Computed values

Formula; Space group; Method; Result; observed
C₁₃H₁₇FO₃S; P2₁, No. 4; r2SCAN+rVV10; "avg. Bader charge (C) 0.05 e; avg. Bader charge (H) 0.05 e; avg. Bader charge (O) -1.33 e; avg. Bader charge (S) 3.27 e; avg. Bader charge (F) -0.68 e"; -
LaAg₂Ga₂; P4/nmm, No. 129; DFT (r2SCAN); "5d-projected electron count per La site in the occupied bands 2.1; normalized first moment of the occupied La 5d projected density of states about EF -2.06 eV; 4f-projected electron count per La site in the occupied bands 0.1; normalized first moment of the occupied La 4f projected density of states about EF -1.56 eV; 4d-projected electron count per Ag site in the occupied bands 9.7; normalized first moment of the occupied Ag 4d projected density of states about EF -5.25 eV"; -
V; Im-3m; DFT (r2SCAN); "shear elastic modulus 29.3 GPa; Young's modulus (Y) 83.6 GPa; lateral contraction ratio ν 0.43; ρ_calc 6.38 g/cm³; bulk modulus (K) 194 GPa; AU 2.6"; shear modulus = 46.9 GPa (polycrystal, 295 K, ultrasonic interferometry), Young's modulus = 127.6 GPa (isotropic mean value), Poisson's ratio = 0.366, density = 6.11 g/cm³ (bcc), bulk modulus = 162 GPa
CaU₂O₇; R3̄m, No. 166; DFT (r2SCAN); "avg. Bader charge (Ca) 1.63 e; avg. Bader charge (U) 3.02 e; avg. Bader charge (O) -1.09 e"; -
La₂RhIn; Pnma, No. 62; DFT (r2SCAN); cell volume per atom 28.5 A^3/atom; -
Cm₂O₂(SO₄); C2/c, No. 15; DFT (r2SCAN); electron band mass 8.20 m_e; -
FePd₄In; C2/m, No. 12; DFT (r2SCAN); Fe atomic magnetic moment μ(Fe) 3.45 Bohr magnetons; -
RbCoBr₂F; P2₁/m, No. 11; r2SCAN+U+rVV10; electron effective mass along b 7.8 m_e; -
NiZn₈; I4/mmm, No. 139; DFT (r2SCAN); "Re εr at 633 nm wavelength -19; imaginary part of the relative permittivity at 633 nm 20"; -
MgTi₈O₁₆; P1, No. 1; r2SCAN+U; "mean Mg Bader volume 4.3 Å³; mean Ti Bader volume 7.2 Å³; mean O Bader volume 13.0 Å³"; -
Hf₂RuPdSb₂; I4̄2d, No. 122; DFT (r2SCAN); "EFG Vzz (Hf) -8.92 ×10²¹ V/m²; EFG asymmetry parameter η at the Hf site 0.90; Hf NQCC (absolute value) 727 MHz; highest Hf NQR frequency 142 MHz; EFG Vzz (Ru) 0.43 ×10²¹ V/m²; EFG asymmetry parameter η at the Ru site 0.00"; -
Fr₂TlYbF₆; Fm3̄m, No. 225; r2SCAN shifted to the HSE06 gap; "zero-frequency electronic refractive index 1.54; high-frequency dielectric constant 2.37; n(589 nm) 1.55; reciprocal dispersive power 78; energy at which direct absorption first reaches 1 per micrometre 4.77 eV; calculated blueshift of the absorption onset from the bandgap 0.05 eV"; -
Cu₂NiS₄; Imma, No. 74; DFT (r2SCAN); "avg. Bader charge (Cu) 0.68 e; avg. Bader charge (Ni) 0.77 e; avg. Bader charge (S) -0.53 e"; -
Au3Ga2Al; Pmmn; DFT (r2SCAN); "Au 5d projected DOS at the Fermi level (states/eV per Au atom) 0.10; Ga 4s projected DOS at the Fermi level (states/eV per Ga atom) 0.11; Ga 4p projected DOS at the Fermi level (states/eV per Ga atom) 0.27; Al 3p projected DOS at the Fermi level (states/eV per Al atom) 0.25"; -
Ba₂Zn₄AlGe₃; P4̄m2, No. 115; DFT (r2SCAN); ρλ product along the least favorable axis 112 ×10⁻¹⁶ Ω m²; -
Y3SbP2; P-3m1; DFT (r2SCAN); "mean Y Bader volume 15.6 Å³; mean Sb Bader volume 39.3 Å³; mean P Bader volume 31.9 Å³"; -